Simulation summary

rigid-ion Morse (force field) gives tetragonal zinc germanate (Zn₂GeO₄) in I4̄2d, tetragonal a volume of 12.0 Å³/atom. Measurements on Zn2GeO4 (R-3) find a volume of 13.41 Å³/atom (diffraction). MACE-MPA-0 (machine-learned potential) gives trigonal TaV₃Si₂C₂ in P3m1, trigonal a volume of 12.0 Å³/atom.